Simulation summary

* ordered Sr1.5Ca0.5Zn in P4/mmm, #123, (110) facet, 10.9 Å film: HSE12s work function φ 2.7 eV
* Sc2PdGa3 in P63/mmc, #194, (10-10) facet, 9.1 Å film: r2SCAN work function φ 3.4 eV
* ordered Ga0.6Al0.4Sb in C2, #5: HSE06 calculated largest energy gap near the Fermi level 1.395 eV, calculated gap between the highest occupied and lowest unoccupied levels 1.395 eV [experiment: Ga0.6Al0.4Sb (alloy, F-43m): band gap = 1.16 eV (300 K, cast ingot, p-type 8.6e17 to 2.8e18 cm-3, optical)]
* TaNb2Mo7W in Cm, #8: r2SCAN+rVV10 (remark: doubtful: it includes the strain energy of another functional's geometry) enthalpy of mixing ΔH_mix from the C2/m end members TaNb2W8 and TaNb2Mo8 -0.680 meV per atom
* In3Ga4AlSb8 in Cm, #8, neutral point defect V_Ga (site 1 of 4), 48-atom cell, from the pure elements: PBEsol formation enthalpy 2.1 eV
* BiF3 in Cmcm, #63: HSE06 calculated lowest direct bandgap 6.447 eV
* Sr2Rh2GeSi in P4mm, neutral Rh vacancy, 24-atom cell: r2SCAN N(E) within ~0.4 eV of E_F 0.560 states/eV per atom
* In3Se2 in R-3m, (10-11) surface, 10.5 Å film: TM work function φ 4.3 eV
* NiPS in Pca21, #29, (110) facet, 7.7 Å film: LDA N(E) within ~0.2 eV of E_F 0.441 states/eV per atom
* BaAgSi in P63/mmc, #194, (11-20) facet, 6.6 Å film: r2SCAN N(E) within ~0.2 eV of E_F 0.736 states/eV per atom
* MgLa2YO in P4/mmm, #123, point defect F_O, 1 in 6: PBEsol substitution energy 1.0 eV
* Pb2Sn6Se5S3 in Cm, #8: rev-vdW-DF2 average volume per atom 27 Å³/atom
* MgGaAlO4 in C2/m, #12: r2SCAN calculated largest energy gap near the Fermi level 4.597 eV, calculated gap between the highest occupied and lowest unoccupied levels 4.597 eV
* tetragonal LaVO4, point defect Hf_La, 1 in 8: HSE06 calculated largest energy gap near the Fermi level 4.298 eV, calculated gap between the highest occupied and lowest unoccupied levels 0.000 eV [experiment: LaVO4 (P21/c): optical gap = 3.4 eV (roughly, from a Tauc plot that assumes an indirect gap, at room temperature, by diffuse reflectance, on a polycrystal)]
* MgIn2SnO6 in R3, #146, neutral point defect Mg_Sn, 40-atom cell, from the pure elements: HSE06 (remark: doubtful: it includes the strain energy of another functional's geometry) formation enthalpy 3.3 eV
* PbHfO3 in R3c, #161, point defect Al_Pb, 1 in 6: HSE06 substitution energy -0.5 eV
* IrRhNi2Al4 in R-3m, (11-20) surface, 6.2 Å film: vdW-DF2 (remark: doubtful: it includes the strain energy of another functional's geometry) E_surf 1.0 J m-2
* high-temperature tetragonal NbPO5, point defect Ta_Nb, 1 in 4: HSE06 (remark: doubtful: it includes the strain energy of another functional's geometry) substitution energy -0.5 eV
* ordered Mg0.25Zn0.75O in P21/m, #11, (010) facet, 7.5 Å film: HSE06 electron affinity (EA) 3.8 eV
* RbScTe2 in R3m, #160, point defect Se_Te (site 2 of 2), 1 in 14: r2SCAN substitution energy -0.6 eV
* MgGa2SnAs4 in I-42m, Cd substituting for Ga, 1 in 10: PET-OMAD-S+D3(BJ) (machine-learned potential) substitution energy 0.8 eV
* NbMo7 in P4/mmm, W substituting for Nb, 1 in 4: WC (remark: doubtful: it includes the strain energy of another functional's geometry) substitution energy 0.4 eV
* V2WSi2 in P4/mbm, #127, point defect Ge_Si, 1 in 12: r2SCAN length of lattice vector a 6.456 Å, lattice constant c 3.226 Å, ⟨d⟩ from the doped site to its 9 NNs 2.529 Å, relative change in mean atomic volume 0.595 %
* NbW3S6Se2 in P-6m2, #187, neutral point defect V_Se, 36-atom cell, from the pure elements: HSE06 (remark: doubtful: it includes the strain energy of another functional's geometry) formation enthalpy 2.0 eV
* YZrAs, (100)-oriented film, about 8 Å thick (on the ordered crystal's own axes): PBEsol work function φ 3.6 eV
* BaCuSi in P4/nmm, #129, (100) facet, 6.2 Å film: r2SCAN N(E) within ~0.2 eV of E_F 0.571 states/eV per atom
* InGa2N2As in P3m1, #156, (11-20) facet, 5.3 Å film: HSE06 electron affinity (EA) 4.3 eV
* VMnAl2 in P4/mmm, #123, point defect Ni_Mn, 1 in 8: r2SCAN (remark: doubtful: it includes the strain energy of another functional's geometry) substitution energy -0.1 eV
* CaIrO3-type MgGeO3, point defect Pb_Mg, 1 in 6: SCAN+rVV10 (remark: doubtful: it includes the strain energy of another functional's geometry) substitution energy 6.1 eV
* FeCo4Ge, (100) film, about 15 Å thick (on the ordered crystal's own axes): HSE06 N(E) within ~0.2 eV of E_F 0.213 states/eV per atom, DOS spin polarization near E_F 1.58 %, highest spin magnetic moment among all atomic sites 3.192 μB
* La4HfAs5 in I4, #79: HSE06 calculated electronic band gap 0.0 eV
* Sc3AgAl3Ge2 in P-62m, #189, (10-10) facet, 5.8 Å film: PET-OMat-S (machine-learned potential) E_surf 1.1 J m-2